Simulation summary

Calculations on a neutral H<sub>i</sub> center in SrCuTeO<sub>6</sub> (space group P312, no. 149) (27 atoms/cell) with PBEsol (remark: doubtful: the cell isn't fully relaxed) yield an average DOS within approximately ±0.4 eV of the Fermi level of 0.308 states/eV per atom, a spin polarization near the Fermi level of 29.50 %, a net μ<sub>spin</sub> per cell of 1.998 μ_B and a maximum spin magnetic moment on a single atom of 0.552 μ_B.
With HISS, we obtain for Np<sub>2</sub>TaRh<sub>9</sub> (space group P-3m1, no. 164) (remark: doubtful: the cell isn't fully relaxed) an average DOS within approximately ±0.4 eV of the Fermi level of 0.451 states/eV per atom, a spin polarization near the Fermi level of 0.27 %, a maximum spin magnetic moment on a single atom of 2.879 μ_B and a mixing energy relative to NpRh<sub>3</sub> and TaRh<sub>3</sub> in the Pm-3m structure of 14.19 meV/atom.
With AM05, we obtain for Zr<sub>7</sub>TaC<sub>4</sub>N<sub>4</sub> (space group Pm, no. 6) an average DOS within approximately ±0.4 eV of the Fermi level of 0.321 states/eV per atom.
Calculations on WTaPt2 (space group C2/m) with r2SCAN yield an average DOS within approximately ±0.4 eV of the Fermi level of 0.618 states/eV per atom.
Calculations on a Bi<sub>Ge</sub> center (site 1 of 2) in hexagonal Pd<sub>2</sub>Ge (doped with 5.56% bismuth) with r2SCAN yield an average DOS within approximately ±0.4 eV of the Fermi level of 0.213 states/eV per atom.
With HSE06, we obtain for a Hf<sub>Zr</sub> center in Zr<sub>2</sub>AuB<sub>2</sub> (space group Cmmm, no. 65) (1 out of 12) an average DOS within approximately ±0.4 eV of the Fermi level of 0.377 states/eV per atom.
With r2SCAN, we obtain for Zr<sub>4</sub>CS (space group P2/m, no. 10) an average DOS within approximately ±0.4 eV of the Fermi level of 0.608 states/eV per atom, an isotropic shear modulus μ (Hill approximation) of 62.97 GPa, a Hill-averaged Young's modulus of 161.7 GPa, a ν (Hill average) of 0.284, an aggregate compressional wave velocity V<sub>P</sub> of 5.896 km s⁻¹ and an aggregate shear-wave velocity V<sub>S</sub> of 3.237 km s⁻¹.
Calculations on Ca<sub>2</sub>RhZn<sub>3</sub> (space group P6<sub>3</sub>/mmc, no. 194) with HSE06 yield an average DOS within approximately ±0.4 eV of the Fermi level of 0.426 states/eV per atom.
With r2SCAN, we obtain for Mn<sub>23</sub>C<sub>6</sub> (space group Fm-3m, no. 225) (remark: doubtful) an average DOS within approximately ±0.4 eV of the Fermi level of 0.700 states/eV per atom, a spin polarization near the Fermi level of 6.18 % and a maximum spin magnetic moment on a single atom of 3.490 μ_B.
With optB88-vdW, we obtain for an Au<sub>Pt</sub> center in filled skutterudite ThPt<sub>4</sub>Ge<sub>12</sub> (1 out of 8) an average DOS within approximately ±0.4 eV of the Fermi level of 0.423 states/eV per atom.
With HSE06, we obtain for MnCoGe (space group P6<sub>3</sub>/mmc, no. 194) an average DOS within approximately ±0.4 eV of the Fermi level of 0.255 states/eV per atom, a spin polarization near the Fermi level of -5.24 % and a maximum spin magnetic moment on a single atom of 3.762 μ_B. Experiment gives it an ordered moment of 2.4 μB (hexagonal Ni2In-type, for Mn, NMR).
Calculations on a Zn<sub>Pd</sub> center (next to 7 Mg, 6 Pd and 1 Sn) in Mg<sub>5</sub>Pd<sub>6</sub>Sn (space group P2/m, no. 10) (1 out of 12) with optB86b-vdW yield an average DOS within approximately ±0.4 eV of the Fermi level of 0.357 states/eV per atom.
Calculations on Sr<sub>2</sub>Rh<sub>3</sub>Sn (space group R-3m, no. 166) with r²SCAN+SOC yield an average DOS within approximately ±0.4 eV of the Fermi level of 0.591 states/eV per atom.
Calculations on a neutral V<sub>Se</sub> center (site 6 of 8) in TaSn<sub>2</sub>PtSe<sub>8</sub> (space group Pm, no. 6) (36 atoms/cell) with rVV10 yield an average DOS within approximately ±0.4 eV of the Fermi level of 0.266 states/eV per atom.
Calculations on an Y<sub>Sc</sub> center (next to 1 C, 1 N and 4 O) in Sc<sub>4</sub>CNO<sub>2</sub> (space group I4/mmm, no. 139) (1 out of 16) with optB88-vdW yield an average DOS within approximately ±0.4 eV of the Fermi level of 0.208 states/eV per atom.
With r²SCAN+D3(BJ), we obtain for SrCa<sub>2</sub>YPt (space group P4/mmm, no. 123) an average DOS within approximately ±0.4 eV of the Fermi level of 0.749 states/eV per atom.